First-principles data

crystal & symmetry & system & method & computed E$_{gap}$ [eV] & experiment \\
\hline
gamma-Na2B4O7 & P-1 & - & r2SCAN & 5.60 & - \\
hexagonal TiCrAs & P$\bar{6}$2m, no. 189 & - & r2SCAN & 0.00 & - \\
Ni$_{0.875}$Zn$_{0.125}$O & Fm$\bar{3}$m, no. 225 & randomly mixed alloy & HSE06 & 4.09 & - \\
V$_{1.5}$Cr$_{0.5}$O$_{3}$ & C2/c, no. 15 & randomly mixed alloy & HSE06 & 2.36 & - \\
Cd$_{0.896}$Zn$_{0.104}$S & P6$_{3}$mc, no. 186 & randomly mixed alloy & HSE06 & 2.31 & - \\
ZnSn$_{0.625}$Ge$_{0.375}$P$_{2}$ & I$\bar{4}$2d, no. 122 & randomly mixed alloy & HSE06 & 1.76 & - \\
Hg0.371Mg0.629Te & F-43m & random alloy & HSE06 & 1.80 & - \\
FeCrO$_{3}$ & R$\bar{3}$c, no. 167 & randomly mixed alloy & HSE06 & 3.06 & undoped FeCrO3 (alloy, R-3c): band gap 1.67 eV (diffuse reflectance at room temperature) \\